Computed values

Crystal & Space group & Case & Method & Remark & Result & observed \\
\hline
VO & R-3m & started as R-3m & DFT-HSE06 & - & computed E_gap 0.00 eV & - \\
TiSiO₄ & I4₁/a, No. 88 & +4.5% uniaxial strain along [110], other dimensions held & GW (G0W0 from r2SCAN) & - & computed E_gap 3.81 eV & - \\
Sn₄SiC₅ & R3m, No. 160 & on the lattice of Ge4SiC5 & DFT (LDA) & - & density of electronic states g(E) within roughly 0.2 eV on either side of the Fermi level 0.241 states/eV per atom & - \\
C₇H₃ClN₂O₂ & P1̄, No. 2 & at 1.5 GPa & SevenNet-0+D3(BJ) (machine-learned potential) & doubtful: it relaxed to a cell whose proportions differ from the given one's by over 8% & volume per atom 11.2 A^3/atom & C7H3ClN2O2 (P-1) at ambient pressure: volume 12.91 Å³/atom (294 K, diffraction) \\
AgCd₂InSe₄ & I4̄2m, No. 121 & - & PET-OMAD-S+D3(BJ) (machine-learned potential) & - & elastic modulus C44 19.93 GPa; Poisson's ratio (Voigt–Reuss–Hill average) 0.390; polycrystalline longitudinal sound velocity 3.558 km/s; vt (polycrystal) 1.512 km/s; ΘD (elastic) 170.0 K & - \\
MnRe2O8 & P-3m1 & +1.5% biaxial strain in the (0001) plane, other dimensions held & PBEsol+DMFT & not the ground state & maximum long-time d-shell magnetic moment in the paramagnetic phase 4.770 μB; largest instantaneous d-shell magnetic moment 4.794 μB & - \\
Ti₃Pt₂NiSi₃ & P3m1, No. 156 & +2% uniaxial strain along [11-20], other dimensions held & B3PW91 & - & computed E_gap 1.74 eV & - \\
MgLaYAl & P4̄3m, No. 215 & - & vdW-DF2 & - & K0 43 GPa & - \\
Sr₂Cu₂MgO₂Se₂ & I4/mmm, No. 139 & at 16 GPa & DFT-PBEsol & - & direction-averaged hole mass mh (harmonic mean) 0.469 m0 & - \\
Mn₂Ga₂Si & P3̄m1, No. 164 & -1% biaxial strain in the (0001) plane & DFT-PBEsol & - & magnetic moment 0.69 μB per atom & - \\
NaBrF₂ & R3̄m, No. 166 & - & DD-RSH-CAM & - & computed minimum direct band gap 5.960 eV & - \\
In₄B₂P₅Sb & P3m1, No. 156 & on the lattice of Ga4B2P5Sb & LAK & doubtful & density of electronic states g(E) within roughly 0.4 eV on either side of the Fermi level 0.107 states/eV per atom & - \\
Sc₅MnPd₄ & P4/mmm, No. 123 & no spin & DFT (LDA) & - & computed E_gap 0.00 eV & - \\
Ni₄CuSe₈ & F4̄3m, No. 216 & - & optB88-vdW & doubtful: it includes the strain energy of another functional's geometry & heat of formation -0.14 eV per atom & - \\
cubic perovskite PbVO₃ & - & - & DFT-HSE06 & - & magnetic moment 0.20 μB per atom & - \\
WMo3VC5 & Amm2 & -1% uniaxial strain along [001] & DFT-r2SCAN & - & density of electronic states g(E) within roughly 0.2 eV on either side of the Fermi level 0.369 states/eV per atom; strain energy per atom 1.582 meV/atom; σ (uniaxial, tension positive) -4.944 GPa & - \\
Mg₄Zn₃O₇ & R3m, No. 160 & -4.5% biaxial strain in the (11-20) plane, other dimensions held & DFT-r2SCAN & - & avg. NN distance rNN 2.014 Å; shortest bond length from O to its first coordination sphere 2.001 Å; distance from O to its farthest first-shell neighbor 2.096 Å & - \\
CoCuAs & P4/nmm & - & MACE-MPA-0 (machine-learned potential) & - & heat of formation -0.14 eV per atom & - \\
Cs₂PdF₃Br & Amm2, No. 38 & -0.75% biaxial strain in the (001) plane & SevenNet-0+D3(BJ) (machine-learned potential) & - & volume per atom 26.6 A^3/atom & - \\
Pb₃Ge₂Sn & I4̄m2, No. 119 & -2.25% biaxial strain in the (001) plane & DFT-r2SCAN & - & volume per atom 33.5 A^3/atom & - \\
Mg4HgS5 & R-3m & - & B3PW91 & - & computed minimum direct band gap 2.635 eV; median ħω of optical transitions 7.516 eV & - \\
LaGaOSe₂ & P4/nmm, No. 129 & - & DFT-PBEsol & - & electron band mass 1.09 m0 & - \\
PdCoFe₄ & P4/mmm, No. 123 & - & DFT-PBEsol & - & density of electronic states g(E) within roughly 0.2 eV on either side of the Fermi level 0.816 states/eV per atom; spin polarization around the Fermi energy -59.65 %; max. atomic spin moment ms 2.721 μB; magnetocrystalline anisotropy K per atom (K > 0 for an easy axis) 0.055 meV/atom; volumetric magnetocrystalline anisotropy Kmc (positive for easy axis, negative for easy plane) 0.747 MJ/m³; element-resolved orbital moment for the most magnetic element 0.064 μB & - \\
V3Ta5 & P4/mmm & +2% biaxial strain in the (001) plane & DFT-HSE06 & - & computed E_gap 0.00 eV & - \\